Pb2SeTe [I4_1/amd], (100) face, 15.7 Å film by LDA => computed E_gap 0.59 eV [experiment: bulk PbSe0.5Te0.5 (alloy, Fm-3m): band gap = 0.3 eV (300 K, optical gap)]
AlGaPtSc, (110) film, about 12 Å thick (on the ordered crystal's own axes), with Lu for the outermost Sc by rev-vdW-DF2 => electron work function 3.27 eV
Zr3Pd2In [P4/mmm] by HISS (remark: doubtful: it relaxed to a cell whose proportions differ from the given one's by over 8%) => near-Fermi-level density of states (DOS, window half-width ≈ 0.4 eV) 0.627 states/eV per atom
AgF2Ni [R-3m] by SevenNet-l3i5 (machine-learned potential) => volume 15.9 A^3/atom